Simulation summary

## TlSr2CoO5 (P4/mmm)
DFT (r2SCAN) results
remark: the magnetic order is undecided
maximum on-site magnetic moment: 2.44 μ_B
saturation magnetic polarisation J_s: 0.28 T
magnitude of the spin polarization at the Fermi level: 73 %
energy change from FM to the most stable non-FM ordering: 1 meV per magnetic atom

## YB8 (R-3m)
DFT (r2SCAN) results
enthalpy of formation: -0.08 eV/atom

## trigonal Cs2AgInBr6 (P-3m1)
HSEsol results
computed bandgap energy: 2.91 eV
measured: Cs2AgInBr6 (Fm-3m): optical gap = 2.36 eV (powder, diffuse reflectance)

## triclinic MnV2O5 (P-1)
PBE+U results
average volume per atom: 12.7 Å³/atom